DFT results

Within PET-MAD-S 1.6 (machine-learned potential), Ge$_{2}$Se$_{3}$Sn$_{4}$Te$_{3}$ (space group P2/m, no. 10) (ε$_{biax}$ = -1% in the (001) plane) is found to have an atomic volume of 28 Å³/atom. the Nb-Re compound Nb$_{8}$Re (space group I4/mmm, no. 139) was studied in DFT-r2SCAN, where its atomic volume equals 18 Å³/atom. the Co-Al compound Co$_{5}$Al$_{7}$ (space group Amm2, no. 38) was studied in MEAM (force field), where its atomic volume equals 13 Å³/atom. the cesium bismuth fluoride CsBiF$_{4}$ (space group C2, no. 5) was studied in DFT-PBEsol, where its atomic volume equals 20 Å³/atom. Within TPSS, the niobium tungsten aluminum boride Nb$_{3}$WAl$_{2}$B$_{2}$ (space group P3m1, no. 156) is found to have an atomic volume of 15 Å³/atom. As measured, Al2O3 (R-3c) has a volume of 8.47 Å³/atom (diffraction). Within DFT-r2SCAN, CaIrO3-type aluminum(III) oxide (space group Cmcm, no. 63) is found to have an atomic volume of 8 Å³/atom. Measurements on unstrained Mg3BN3 (P63/mmc) find a volume of 12.46 Å³/atom (diffraction). Within DFT (LDA), Mg$_{3}$BN$_{3}$ (magnesium boronitride) (space group P4/mmm, no. 123) (ε$_{biax}$ = -1% in the (001) plane) is found to have an atomic volume of 10 Å³/atom. Experiment gives LiNbS2 (P63/mmc) a volume of 15.49 Å³/atom (diffraction). the lithium niobium sulfide LiNbS$_{2}$ (space group P$\bar{6}$m2, no. 187) was studied in MS2, where its atomic volume equals 16 Å³/atom. Within SevenNet-l3i5 (machine-learned potential), Br$_{6}$GeK$_{2}$ (space group I4/m, no. 87) is found to have an atomic volume of 33 Å³/atom. Within DFT-r2SCAN, the rubidium lanthanum yttrium oxide Rb$_{2}$LaYO$_{4}$ (space group P2/m, no. 10) is found to have an atomic volume of 18 Å³/atom. Within DFT-HSE06, the thallium nickel aluminum fluoride TlNiAlF$_{6}$ (space group P312, no. 149) (ε$_{biax}$ = +1.2% in the (0001) plane) is found to have an atomic volume of 16 Å³/atom. Within DFT-HSE06, CsLaSTe (space group R3m, no. 160) is found to have an atomic volume of 38 Å³/atom.